Calculations on I41md NbAs(001) on Ia-3 Ho2O3(100) with r2SCAN+rVV10 (remark: this method failed a lab check: work of separation) yield an interfacial work of separation of 0.69 J/m2. With r2SCAN+U, we obtain for ahlfeldite (NiSeO3·2H2O) (at 300 K) a heat-capacity-weighted anharmonic phonon linewidth as a percentage of frequency of 3.1. With r2SCAN+U, we obtain for Ag2NiCoF7 (Imma, #74) a μ_Ni of -1.72 μ_B and a μ_Co of 3.09 μ_B. Calculations on Ti2FeNi (P4/mmm) with r2SCAN with spin–orbit coupling yield a magnetocrystalline anisotropy K of -0.18 MJ/m³ and a magnetic anisotropy energy (MAE) of -0.061 meV per magnetic atom. Calculations on C19H12ClF3O3 (P-1, #2) with r2SCAN+rVV10 yield an average QTAIM charge of H of 0.13 e. Calculations on gamma-BaP2O6 (at 300 K) with r2SCAN yield a lattice thermal conductivity along the a axis of 1.1 W/mK, a κ_L,b of 1.8 W/mK and a lattice thermal conductivity along [001] of 1.2 W/mK. Calculations on Mn2Cu4InSn (R-3m) with r2SCAN with spin–orbit coupling yield a Mn orbital moment for magnetization along the c axis of 0.012 μ_B and a Mn orbital moment for magnetization along the a axis of 0.012 μ_B. Calculations on SrAuSn3 (Cmmm, #65) with r2SCAN yield an absolute value of the nuclear quadrupole coupling constant of gold of 107 MHz and a highest zero-field quadrupole resonance frequency of the Au nuclei of 53.8 MHz. With r2SCAN with HSE06 band edges, we obtain for a W-on-Lu antisite in Lu2WO6 (P212121, #19) (site 4a at 0.01 0.1 0.47) (remark: further charges may be stable) a (0/-2) level relative to the valence band maximum of 4.28 eV, a (0/-2) level's depth below the conduction band minimum of 0.68 eV, a (-2/-3) level relative to the valence band maximum of 4.52 eV and a (-2/-3) level's depth below the conduction band minimum of 0.44 eV. With r2SCAN with HSE06 band edges, we obtain for a substitutional Cl impurity at the F site in IrF3 (R-3c, #167) (in the growth that favours it most) a midgap formation energy of 0.70 eV. With HSE06 with spin–orbit coupling, we obtain for MgOs3B4 (Cmcm, #63) a S_a (undoped, 300 K) of -2 uV/K, a S_a (undoped, 600 K) of -4 uV/K, a S_a (undoped, 900 K) of -5 uV/K, a thermopower S (undoped, b direction, 300 K) of 6 uV/K and an intrinsic S_cc(300 K) of 1 uV/K. With r2SCAN with spin–orbit coupling, we obtain for Ni2Pt6Ga (C2/m, #12) a m_L(Ni) with the spin axis along [0.17 0 1] of 0.025 μ_B and a m_L(Ni) with the spin axis along [1 0 0.09] of 0.021 μ_B. With r2SCAN, we obtain for Ba2PtCuAl4 (Amm2) a principal component of the electric field gradient at the platinum site of 21.0 ×10²¹ V/m², an asymmetry parameter of the electric field gradient at Pt of 0.51 and a principal component of the electric field gradient at the copper site of -1.46 ×10²¹ V/m². Calculations on TaP(001) (I41md) covered by PtSn2(111) (Fm-3m) with r2SCAN+rVV10 (remark: the work of separation and contact potential missed their lab checks) yield an interfacial work of separation of 1.06 J/m2 and a contact potential difference V_CPD of -0.12 eV. With r2SCAN, we obtain for the Mössbauer hyperfine parameters of 193Ir in Sc2Ir3Al (P63/mmc, #194) a nuclear quadrupole splitting of Ir of -5.53 mm/s, a principal component of the electric field gradient at the iridium site of -31.9 ×10²¹ V/m² and an asymmetry parameter of the electric field gradient at Ir of 0.89. With r2SCAN with spin–orbit coupling, we obtain for NbCoIrZn (F-43m, #216) an orbital magnetic moment of cobalt with spins along the b axis of 0.045 μ_B, an orbital magnetic moment of iridium with spins along the b axis of 0.030 μ_B, a Co orbital moment for magnetization along the a axis of 0.040 μ_B and an Ir orbital moment for magnetization along the a axis of 0.015 μ_B. With r2SCAN with spin–orbit coupling, we obtain for Na2InCrO4 (P2/m) a magnetocrystalline anisotropy K of 0.040 MJ/m³ and a magnetic anisotropy energy (MAE) of 0.023 meV per magnetic atom. With r2SCAN, we obtain for NiAuSn (Pnma, #62) a principal component of the electric field gradient at the gold site of -25.1 ×10²¹ V/m² and an asymmetry parameter of the electric field gradient at Au of 0.76. With r2SCAN, we obtain for the Mössbauer hyperfine parameters of 197Au in Hf2Ni3AuAl2 (P3m1, #156) a nuclear quadrupole splitting of Au of -1.39 mm/s, a principal component of the electric field gradient at the gold site of -13.1 ×10²¹ V/m² and an asymmetry parameter of the electric field gradient at Au of 0.00. With r2SCAN with spin–orbit coupling, we obtain for V2MnNi9 (P4/mmm, #123) a magnetocrystalline anisotropy K of -0.12 MJ/m³ and a magnetic anisotropy energy (MAE) of -0.098 meV per magnetic atom. Calculations on the 193Ir Mössbauer spectrum of ScInIrO6 (P-31c) with r2SCAN yield a nuclear quadrupole splitting of Ir of 0.18 mm/s, a principal component of the electric field gradient at the iridium site of 1.16 ×10²¹ V/m² and an asymmetry parameter of the electric field gradient at Ir of 0.16. Calculations on Zn2MnS3 (Cc, #9) with r2SCAN yield a square root of the per-axis mean-square displacement (MSD) of Zn at 0 K of 0.048 Å, a square root of the per-axis mean-square displacement (MSD) of Mn at 0 K of 0.050 Å and a square root of the per-axis mean-square displacement (MSD) of S at 0 K of 0.051 Å. Calculations on Sr2NiCuN (P4/mmm) with r2SCAN yield a 33 component of the elastic stiffness tensor in Voigt notation of 169 GPa. With r2SCAN with spin–orbit coupling, we obtain for CrNiIr2 (P4/mmm, #123) a Ni orbital moment for magnetization along the c axis of 0.032 μ_B, an Ir orbital moment for magnetization along the c axis of 0.096 μ_B, a Ni orbital moment for magnetization along the a axis of 0.002 μ_B and an Ir orbital moment for magnetization along the a axis of 0.104 μ_B. Calculations on RbFeOsO6 (P312, #149) with r2SCAN with spin–orbit coupling yield a magnetocrystalline anisotropy K of 0.11 MJ/m³ and a magnetic anisotropy energy (MAE) of 0.098 meV per magnetic atom. With r2SCAN with spin–orbit coupling, we obtain for p-type conduction in InSbTe2 (R3m, #160) (remark: The undoped crystal's own electrons and holes change the coefficient by 10 μV/K or more up to 10²⁰ per cm³ at 300 K, up to 10²⁰ at 600 K and up to 10²⁰ at 900 K, and the second set's often at heavier doping and lower temperature too. Those values hang on the overlap, and on giving electrons and holes the same relaxation time. r2SCAN can close a real gap. HSE06 gives these bands no gap) a thermopower at 900 K for a doping level of 1e+18 cm⁻³ of 1 uV/K and a thermopower at 900 K for a doping level of 1e+19 cm⁻³ of 6 uV/K. With r2SCAN, we obtain for Ba4InNbO8 (Cmmm, #65) an effective mass of the hole polaron of 6.5 m_0. Calculations on Fe2WO6 (Pnnm, #58) with r2SCAN yield an antiferromagnetic transition temperature of 387 K, a mean-field ordering temperature of 576 K, a Θ_CW of -596 K, a magnon bandwidth W of 63 meV, a largest spin-wave velocity of 24 km s⁻¹ and a lowest spin-wave speed c_min of 14 km s⁻¹. Calculations on SrPdAu4 (F-43m, #216) with r2SCAN yield a principal component of the electric field gradient at the gold site of -24.5 ×10²¹ V/m², an asymmetry parameter of the electric field gradient at Au of 0.00, an absolute value of the nuclear quadrupole coupling constant of gold of 324 MHz and a highest zero-field quadrupole resonance frequency of the Au nuclei of 162 MHz. With r2SCAN, we obtain for Sc4CoIr2Zn (R-3m, #166) a principal component of the electric field gradient at the iridium site of -1.68 ×10²¹ V/m², an asymmetry parameter of the electric field gradient at Ir of 0.00, an absolute value of the nuclear quadrupole coupling constant of iridium of 33.2 MHz and a highest zero-field quadrupole resonance frequency of the Ir nuclei of 16.6 MHz. With r2SCAN+U+rVV10, we obtain for C10H16Eu2Mo4N2O22 (P1) (remark: One compound that might be among its lowest competing phases, Eu4Mo4O11 (from the Materials Project, space group Pbam, with 76 atoms in its primitive cell), went uncalculated, so the energy above the hull may be too low) an energy above hull (E_hull) of 163 meV atom⁻¹. With HSE06, we obtain for CeMnInCl6 (P-31c, #163) a magnitude of the largest Mn magnetic moment within atomic spheres of 4.51 μ_B and a magnitude of the largest Ce magnetic moment within atomic spheres of 0.98 μ_B.